{"compound": "ScNbFe4", "space_group": "P-6m2", "method": "PET-OMat-S (machine-learned potential)", "bulk modulus [GPa]": 117}
{"compound": "HfZrTiN3", "space_group": "P3m1, No. 156", "method": "r2SCAN", "density of states within about 0.4 eV of the Fermi level [states/eV per atom]": 0.327}
{"compound": "TiZrO4", "space_group": "P-4m2, No. 115", "measured": "TiZrO4 (alloy, Pbcn): band gap = 3.65 eV (diffuse reflectance at room temperature)", "method": "HSE03", "computed band gap [eV]": 3.54}
{"compound": "Ba2TiPbO6", "space_group": "P4/mmm, No. 123", "method": "PBE", "lattice constant a [Å]": 5.888, "lattice constant c [Å]": 4.209, "density [g/cm³]": 7.121, "mean distance to the nearest neighbour [Å]": 2.205}
{"compound": "NbRu2Al", "space_group": "P4/mmm, No. 123", "method": "SevenNet-l3i5 (machine-learned potential)", "shear modulus (Hill average) [GPa]": 67.95, "Young's modulus (Hill average) [GPa]": 187.1, "elastic constant C11 [GPa]": 273.9, "elastic constant C12 [GPa]": 233.2, "elastic constant C13 [GPa]": 220.8, "elastic constant C33 [GPa]": 413.8}
{"compound": "α-tungsten", "method": "PW91", "density of states within about 0.2 eV of the Fermi level [states/eV per atom]": 0.453, "mean Fermi velocity [10⁵ m/s]": 8.252}
{"compound": "L12 AuCu3", "space_group": "Pm-3m, No. 221", "method": "CHGNet 0.3.0 (machine-learned potential)", "remark": "without LO-TO splitting", "top optical phonon [cm⁻¹]": 178}
{"compound": "MgHgI4", "space_group": "P-4m2", "method": "PBE+D3(BJ)", "volume [Å³ per atom]": 39.9}